Compound & Space group & Theory & Volume [Å³ per atom] & expt. \\
\hline
smithsonite (zinc carbonate) & No. 167 & DFT (r2SCAN) & 9.3 & volume 9.39 Å³/atom (diffraction) \\
PdThS3 & Pnma & r2SCAN+rVV10 & 20.7 & - \\
C40 niobium disilicide & No. 180 & DFT (r2SCAN) & 14.6 & volume 14.60 Å³/atom (diffraction) \\
YAl2 & I41/amd & DFT (r2SCAN) & 22.6 & - \\
CsLa3TeSe2 & P4/nmm & r2SCAN+rVV10 & 38.5 & - \\
orthorhombic CaGe₂O₅ & No. 64 & DFT (r2SCAN) & 10.9 & CaGe2O5 (P1): volume 11.28 Å³/atom (diffraction) \\
orthorhombic AgAlCd₂S₄ & No. 31 & r2SCAN+rVV10 & 23.0 & - \\
tetragonal LiNaSiTe₄Zn & No. 82 & hybrid DFT (HSE06) & 31.1 & - \\
trirutile-type manganese antimonate & - & DFT (r2SCAN) & 11.7 & MnSb2O6 (P321): volume 11.73 Å³/atom (diffraction) \\
cubic C₂₆Sc₆V₂₁ & No. 225 & DFT (r2SCAN) & 9.7 & - \\
monoclinic C₆LuTa₅ & No. 12 & DFT (r2SCAN) & 11.5 & - \\
rhombohedral GeLiS & No. 166 & DFT (r2SCAN) & 20.2 & - \\
Sc15Hf6Hg4Cd2B36 & C2/m & r2SCANh & 11.6 & - \\
trigonal Al₃₈N₃₉V & No. 157 & DFT (r2SCAN) & 10.5 & - \\
orthorhombic scandium(III) selenide & No. 70 & r2SCAN+rVV10 & 23.8 & - \\
monoclinic CsLiNi₁₂O₁₈Sb₂ & No. 12 & r2SCAN+U & 11.7 & - \\
tetragonal Hg₅S₄Te & No. 82 & r2SCAN+rVV10 & 27.2 & - \\
MnAuHg & P4/nmm & DFT (r2SCAN) & 18.5 & - \\
cubic MnSbTa & No. 216 & DFT (r2SCAN) & 18.4 & - \\
orthorhombic RhSiZr & No. 62 & DFT (r2SCAN) & 16.0 & - \\
MgSnO3 & Pnma & hybrid DFT (HSE06) & 10.9 & - \\
hexagonal C₈Ge₇V₁₄ & No. 187 & DFT (r2SCAN) & 11.6 & - \\
tetragonal BaFe₂La₂O₇ & No. 136 & r2SCAN+U & 13.5 & - \\
KBaPdTaO6 & P63mc & r2SCAN+rVV10 & 13.2 & - \\
rhombohedral Sb₂Se₂Te & No. 166 & r2SCAN+rVV10 & 29.0 & Sb2Se2Te (R3m): volume 28.79 Å³/atom (diffraction) \\
monoclinic BaF₂₀Nb₆Sr₂ & No. 9 & DFT (r2SCAN) & 16.5 & - \\
rock-salt CrN & Fm-3m & r2SCAN+rVV10 & 8.8 & volume 8.92 Å³/atom (diffraction) \\
clathrate-I Ba₄Ge₂₀Zn₃ & - & DFT (r2SCAN) & 23.1 & - \\
Ba2In2Se5 & Pna21 & r2SCAN+rVV10 & 31.9 & Ba2In2Se5 (Pbca): volume 30.57 Å³/atom (diffraction) \\
V2Si3As & P4/nmm & DFT (r2SCAN) & 13.2 & - \\
Cu3PSe2S2 & Pc & DFT (r2SCAN) & 18.7 & - \\
triclinic EuGe₁₆Te₃₁ & No. 1 & r2SCAN+rVV10 & 33.4 & - \\